Formula; Symmetry; System; expt.; Functional; Remark; Result
Ba2AuSb; Amm2; -; -; HSE; -; electronic DOS in a window of about ±0.2 eV centered on the Fermi energy 0.070 states/eV per atom
BaRuFeO6; P312; -; -; r²SCAN; -; calculated band gap 0.19 eV
Ni3Sn4; C2/m; pressure: 10 GPa; "Ni3Sn4 (C2/m): a = 12.214, b = 4.06, c = 5.219 Å (diffraction, on the paper's own axes); Ni3Sn4 (C2/m) at ambient pressure: density = 8.65 g/cm³ (298 K)"; r²SCAN; -; "length of lattice vector a 11.87 Å; cell length b 3.959 Å; cell length c 5.094 Å; mass density 9.378 g/cc; average nearest-neighbor distance 2.525 Å; minimum first-shell coordination distance d_min of Ni 2.476 Å"
CoSn; P6_3/mmc; -; CoSn (P6/mmm): formation enthalpy = -7 kcal/mol (298 K); LAK; -; E_f 0.43 eV atom⁻¹
Ba3HfZr2O9; P-3m1; -; -; HSE; -; electron effective mass 0.48 m_0
Ca5Mg; P-6m2; -; -; GGA-PBEsol; -; cell volume per atom 37.8 Å³/atom
GePb2C2Sn; P3m1; -; -; r²SCAN; -; E_f 0.95 eV atom⁻¹
NaBiZr2O6; R3; -; -; WC; doubtful: it includes the strain energy of another functional's geometry; E_f -2.72 eV atom⁻¹
AgTl2TaO4; Cm; -; -; GGA-PBEsol; -; calculated band gap 2.01 eV
FeRuIr6; Cmmm; -; -; DFT-LDA; not the ground state; "electronic DOS in a window of about ±0.4 eV centered on the Fermi energy 1.058 states/eV per atom; spin polarisation of the electronic states near the Fermi level -0.23 %; largest local magnetic moment (spin contribution) 1.604 Bohr magnetons"
TiSn2C3; P63mc; -; -; HSE; -; calculated direct gap Eg,dir 2.564 eV
CuPbAsO4; P-1; (001) biaxial strain, ε∥ = +1.5%, ε⊥ = 0; -; PET-OMat-S (machine-learned potential); -; "strain energy Es 1.883 meV/atom; average in-plane stress (tensile positive) 1.156 GPa"
Sn3Hg2PbS6; P-31m; -; -; r²SCAN+rVV10; -; electronic DOS in a window of about ±0.4 eV centered on the Fermi energy 0.254 states/eV per atom
MgF2; Pa-3; pressure: 8 GPa; MgF2 (P42/mnm) at ambient pressure: band gap = 12.2 eV; WC; -; calculated band gap 7.45 eV
Sr4PoS3; Pm-3m; -; -; MGGAC; -; hole eff. mass (directional harmonic avg.) 0.470 m_0
Ca4Cu4SbAs3; I4mm; pressure: 20 GPa; -; PET-OMat-S (machine-learned potential); without LO-TO splitting; highest Γ-point phonon frequency 306 cm⁻¹
CaSn2Se2S; Amm2; -; -; PET-OMat-S (machine-learned potential); -; cell volume per atom 26.7 Å³/atom
GaAl2BN4; I-4; pressure: 6 GPa; -; PBE0; -; calculated band gap 5.09 eV
CaNiCu4; P-6m2; -; -; HSE; doubtful: it includes the strain energy of another functional's geometry; E_f -0.09 eV atom⁻¹
NaLiHgSiSe4; I-4; -; -; GGA-PBEsol; -; cell volume per atom 25.7 Å³/atom
InAlBi2; Pmmn; on the lattice of InAlSb2; -; r²SCAN; -; electronic DOS in a window of about ±0.2 eV centered on the Fermi energy 0.375 states/eV per atom
α-NaFeO2-type SrHfN2; -; -; -; r²SCAN; -; calculated band gap 0.63 eV
Ga2Al2AsSb3; R3m; -; -; r²SCAN+SOC; -; E_f -0.28 eV atom⁻¹
NbGeAs; I4mm; -; -; GGA-PBEsol; without LO-TO splitting; highest Γ-point phonon frequency 233 cm⁻¹